Computed values

Sb2Te3 (Cmcm)
functional: r2SCAN+D4
V/N: 30.4 Å³/atom
lab value: Sb2Te3 (R-3m): volume 31.24 Å³/atom (diffraction)

KLiSO4 (I-4)
functional: HSE06 hybrid DFT
magnetic moment per atom: 0.00 μB/atom

AcCu3Tc4O12 (Im-3)
functional: r2SCAN meta-GGA
density: 7.60 g/cc
cohesive energy (E_coh): 5.38 eV/atom
DOS(EF): 0.39 per eV per atom

ordered W0.5Mo0.5O3 (P-1)
functional: r2SCAN+U
theoretical minimum direct band gap: 2.04 eV

CuSi2P3 (Imm2)
functional: HSE06 hybrid DFT
theoretical minimum direct band gap: 0.27 eV

CdVO3Cl (C2/m)
functional: r2SCAN+rVV10
V/N: 13.9 Å³/atom

Cs4Pb3P4S15 (P1)
functional: r2SCAN meta-GGA
heat of formation: -0.81 eV/atom

Co2VO4 (I41/amd)
functional: r2SCAN+U
maximum local moment m_max: 2.58 μB

Ag3CuF6 (Fm-3m)
functional: r2SCAN meta-GGA
density: 5.99 g/cc
decomposition energy (negative if stable): 79 meV/atom
cohesive energy (E_coh): 3.14 eV/atom

Cs2TiVF6 (P-3m1)
functional: r2SCAN+U
density: 4.18 g/cc
decomposition energy (negative if stable): 137 meV/atom

TlTaF6 (Fm-3m)
functional: r2SCAN0
theoretical band gap: 7.56 eV

Rb2Yb2Pt7 (R-3m)
functional: r2SCAN meta-GGA
magnetic moment per atom: 0.06 μB/atom